Within DFT (LDA), InGaPBi (space group Cc) is found to have a calculated band gap of 0.0 eV. Within AM05, LiScPtSn (space group F-43m) is found to have a volume of 17 Å³ per atom. Ba₂LiAuO₄ (space group P4/mmm) was studied in CAM-B3LYP, where its lowest optical phonon at the zone centre (negative if imaginary) equals -80.48 cm⁻¹. Sc₃Ru₂Ga (space group P4/mmm) was studied in r2SCAN+D3(BJ), where its volume equals 17 Å³ per atom. Mo₂Ru₃Al₂Rh (space group Amm2) was studied in DFT-r2SCAN, where its density of states within about 0.2 eV of the Fermi level equals 0.496 states/eV per atom. Ru7Al2 (space group P-3m1) was studied in WC, where its density of states within about 0.2 eV of the Fermi level equals 0.942 states/eV per atom, its spin polarisation near the Fermi level equals -15.05 % and its largest spin moment on one atom equals 0.973 μB. Within DFT (LDA), 2H-WSe₂ (under biaxial strain of +3% in the (0001) plane) is found to have a calculated smallest direct gap of 1.166 eV. As measured, unstrained WSe2 (P63/mmc) has a smallest direct gap of 1.62 eV (300 K, piezoreflectance). Within DFT-HSE06, KCuAgBiCl₆ (space group R3) is found to have a calculated band gap of 3.7 eV. Within DFT-PBEsol, SrCuInS₃ (space group Cmcm) (remark: doubtful) is found to have a hole mass (harmonic mean over directions) of 0.746 m_e. ZrTaSi2Te2 (space group Imma) was studied in DFT (LDA) (remark: doubtful: it includes the strain energy of another functional's geometry), where its energy of formation equals -0.6 eV per atom. Within DFT-PBEsol, Al3P2As (space group Imm2) is found to have a hole mass (harmonic mean over directions) of 0.355 m_e, a shear modulus (Hill average) of 43.65 GPa, a Young's modulus (Hill average) of 111.2 GPa, a Poisson's ratio (Hill average) of 0.274 and a Vickers hardness (empirical estimate) of 6.592 GPa. Within rVV10, Bi₄SOSe₂Cl₄ (space group Cm) is found to have a volume of 27 Å³ per atom. HfSn₂O₆ (space group P3̄1m) was studied in LDA+U, where its volume equals 12 Å³ per atom. InGa5Sb6 (space group P3m1) (-3% biaxial strain in the (10-10) plane, other dimensions held) was studied in DFT (LDA), where its calculated band gap equals 0.0 eV. Na2FeBr4 (space group Cmmm) was studied in optB88-vdW, where its volume equals 27 Å³ per atom. Within RPA@r2SCAN, ordered Sn₀.₅Ge₀.₂₅Si₀.₂₅ (space group Cm) (remark: doubtful: it includes the strain energy of another functional's geometry) is found to have an energy of formation of 0.3 eV per atom. GaGeP (space group P3m1) was studied in DFT-PBEsol (remark: without LO-TO splitting), where its top optical phonon equals 369 cm⁻¹. ordered InP₀.₂₅As₀.₅Sb₀.₂₅ (space group I4̄) was studied in PET-OMAD-S (machine-learned potential), where its lowest optical phonon at the zone centre (negative if imaginary) equals 49.16 cm⁻¹, its mean lattice thermal conductivity at 300 K equals 11.33 W/(m K), its lattice thermal conductivity across the c axis at 300 K equals 11.76 W/(m K), its lattice thermal conductivity along the c axis at 300 K equals 10.48 W/(m K) and its mean lattice thermal conductivity at 300 K with a single isotope of each element equals 11.36 W/(m K). KZrO3 (space group C2/m) was studied in HSEsol+SOC, where its lowest optical phonon at the zone centre (negative if imaginary) equals 98.51 cm⁻¹. Within MACE-MPA-0 (machine-learned potential), Mg₄Bi₂O (space group I4/mmm) is found to have a shear modulus (Hill average) of 27.15 GPa, a Young's modulus (Hill average) of 67.00 GPa, an elastic constant C11 of 76.80 GPa, an elastic constant C12 of 21.49 GPa, an elastic constant C13 of 24.66 GPa and an elastic constant C33 of 83.16 GPa. Within HISS, CaMgPd₂Si₂ (space group P3̄m1) is found to have a calculated band gap of 0.0 eV. Within DFT-HSE06, ordered MgZr₀.₅Ti₀.₅N₂ (space group P2/m) is found to have a calculated band gap of 1.6 eV. Within DFT-PBEsol, ordered Sn₀.₇₅Ge₀.₂₅Se₂ (space group C2) is found to have a mean distance from Ge to its 4 nearest neighbours of 2.372 Å and a mean distance from Sn to its 4 nearest neighbours of 2.552 Å. SrLa₂TiO₆ (space group R3̄) was studied in DFT (LDA), where its hole mass (harmonic mean over directions) equals 1.558 m_e. MgAlNS (space group P4/mmm) was studied in r2SCANh, where its calculated smallest direct gap equals 1.324 eV. Within DFT-PBEsol, Mg₂ZnSSe₂ (space group Cmc2₁) (remark: without LO-TO splitting) is found to have a top optical phonon of 333 cm⁻¹. V₆Mo (space group R3̄) (under biaxial strain of -3% in the (0001) plane) was studied in MACE-MPA-0 (machine-learned potential), where its lowest optical phonon at the zone centre (negative if imaginary) equals 161.8 cm⁻¹. AgBS2 (space group C2/c) was studied in DFT (LDA), where its volume equals 18 Å³ per atom. YNi2In4 (space group I4/mmm) was studied in DFT-r2SCAN, where its energy of formation equals -0.1 eV per atom. zinc blende ZnSe (under biaxial strain of -1% in the (110) plane) was studied in DFT-PBEsol, where its lowest optical phonon at the zone centre (negative if imaginary) equals 212.5 cm⁻¹, its mean lattice thermal conductivity at 300 K equals 20.30 W/(m K) and its mean lattice thermal conductivity at 300 K with a single isotope of each element equals 21.40 W/(m K). Measurements on unstrained ZnSe (cubic, F-43m) find a thermal conductivity of 18 W/(m K) (single crystal). ZnN₆ (space group C2) was studied in DFT-PBEsol, where its transverse speed of sound in a polycrystal equals 1.720 km/s and its elastic Debye temperature equals 236.8 K. ZnMoN₂ (space group P6₃/mmc) (under biaxial strain of +1.5% in the (101̄0) plane) was studied in PBEsol+DMFT, where its largest lasting moment of a d shell in the paramagnet equals 0.018 μB and its largest instantaneous moment of a d shell equals 1.656 μB.